tetragonal NbNi₈ [I4/mmm]
functional: MACE-MPA-0 (machine-learned potential)
remark: without LO-TO splitting
ω_max(Γ): 261 cm^-1

orthorhombic La₂Co₄Ge₃As [Amm2]
functional: MACE-MPA-0 (machine-learned potential)
remark: without LO-TO splitting
ω_max(Γ): 257 cm^-1

cubic CrO₂ [Pa3̄]
functional: r²SCAN
remark: without LO-TO splitting
ω_max(Γ): 585 cm^-1
experiment: CrO2 (P42/mnm): highest zone-centre phonon 682 cm⁻¹ (polarized Raman spectroscopy)

KYSSe [R3m]
functional: PBEsol+D3(BJ)+SOC
remark: without LO-TO splitting
ω_max(Γ): 265 cm^-1